Simulation summary

PbCd3S4 (space group R3m, rhombohedral)
functional: PET-OMAD-S (machine-learned potential)
formation energy: -0.5 eV per atom

MnFeCo6 (space group P4/mmm)
functional: DFT-PBE
remark: doubtful: it includes the strain energy of another functional's geometry
formation energy: 0.1 eV per atom

Hf4CAs4 (space group I4/mmm, tetragonal)
functional: SCAN
remark: doubtful: it includes the strain energy of another functional's geometry
formation energy: -0.4 eV per atom

CsAgF2 (space group P4/mmm, tetragonal)
functional: PBE+D3
formation energy: -1.8 eV per atom

ScAl5WO12 (space group P1, triclinic)
functional: DFT-PBEsol
remark: doubtful: it includes the strain energy of another functional's geometry
formation energy: -2.8 eV per atom

CaHfLi2Sn4 (space group P4/mmm, tetragonal)
functional: DFT-PBEsol
formation energy: -0.4 eV per atom

ScNi6AsP3 (space group P-6m2, hexagonal)
functional: DFT-PBEsol
remark: doubtful: it includes the strain energy of another functional's geometry
formation energy: -0.7 eV per atom

Cu2AlGaO4 (space group P312)
functional: DFT-PBEsol
formation energy: -1.7 eV per atom

ordered ZnSn0.5Ge0.5N2 (space group Pc, monoclinic)
functional: PBE+D3(BJ)
remark: doubtful: it includes the strain energy of another functional's geometry
formation energy: -0.3 eV per atom

Sr2ZrRuO6 (space group C2/m)
functional: DFT-PBEsol
formation energy: -2.7 eV per atom

PbCaZrNbO6 (space group F-43m, cubic)
functional: SevenNet-0 (machine-learned potential)
formation energy: -2.5 eV per atom

PrFeNi3B (space group P6/mmm)
functional: DFT-PBE
formation energy: -0.3 eV per atom

BiInTa2Se8 (space group P2)
functional: MACE-MPA-0+D3(BJ) (machine-learned potential)
formation energy: -0.6 eV per atom

Pd3Ni5Ge2Si2 (space group P3m1, trigonal)
functional: DFT-PBEsol
formation energy: -0.4 eV per atom

Sr2TiSnO6 (space group P4mm, tetragonal)
functional: DFT (LDA)
formation energy: -3.1 eV per atom

ordered W0.75Mo0.25S0.5Se1.5 (space group Pm, monoclinic)
functional: DFT-r2SCAN
remark: doubtful: it includes the strain energy of another functional's geometry
formation energy: -0.7 eV per atom

TaSbSe5 (space group I4mm)
functional: DFT-PBEsol
formation energy: 0.1 eV per atom

AsTaO4 (space group Pnna, orthorhombic)
functional: SevenNet-0 (machine-learned potential)
formation energy: -2.2 eV per atom

Mn2TlSb2 (space group Iba2)
functional: DFT-PBE
formation energy: 0.2 eV per atom

SiO2 (space group P6222)
functional: PBE+D2
remark: doubtful: it includes the strain energy of another functional's geometry
formation energy: -2.8 eV per atom
lab value: SiO2 (low-quartz, P3121): formation enthalpy = -910.6 kJ/mol (298 K)

RbLaTi2S6 (space group P4/mmm, tetragonal)
functional: DFT-PBE
formation energy: -1.5 eV per atom

GaBSb2 (space group R3m, rhombohedral)
functional: PET-OMAD-S (machine-learned potential)
formation energy: 0.3 eV per atom

strontium hafnium oxide (space group Cmcm, orthorhombic)
functional: MACE-MPA-0+D3(BJ) (machine-learned potential)
formation energy: -3.6 eV per atom
lab value: SrHfO3 (Pnma): formation enthalpy = -426.26 kcal/mol (298 K)

Cd2AsCl (space group P3m1, trigonal)
functional: PBE+D3(BJ)
formation energy: -0.4 eV per atom

NbZrTi2O8 (space group Pmm2)
functional: RPBE
remark: doubtful: it includes the strain energy of another functional's geometry
formation energy: -2.8 eV per atom

BaPbSn2O6 (space group P4/mmm, tetragonal)
functional: PW91
remark: doubtful: it includes the strain energy of another functional's geometry
formation energy: -1.7 eV per atom

Al2NbRu3 (space group P4/mmm)
functional: MACE-MPA-0 (machine-learned potential)
formation energy: -0.6 eV per atom

sperrylite (platinum diarsenide)
functional: MACE-MPA-0 (machine-learned potential)
remark: doubtful: it includes the strain energy of another functional's geometry
formation energy: -0.5 eV per atom
lab value: formation enthalpy = -176 kJ/mol (give or take 0.051, at 298 K, from decomposition pressures by torsion effusion)

ordered Cs0.5Rb0.5H (space group R-3m, rhombohedral)
functional: RPBE
formation energy: -0.1 eV per atom

α-PbO2-type GeO2 (space group Pbcn)
functional: WC
formation energy: -1.6 eV per atom
lab value: GeO2 (amorphous): formation enthalpy = -128.4 kcal/mol (298 K)

Li2NaAs (space group Fm-3m)
functional: PET-OMAD-S+D3(BJ) (machine-learned potential)
formation energy: -0.7 eV per atom

ordered Hf0.5Zr0.5O2 (space group P2_1/c, monoclinic)
functional: RPBE
formation energy: -3.5 eV per atom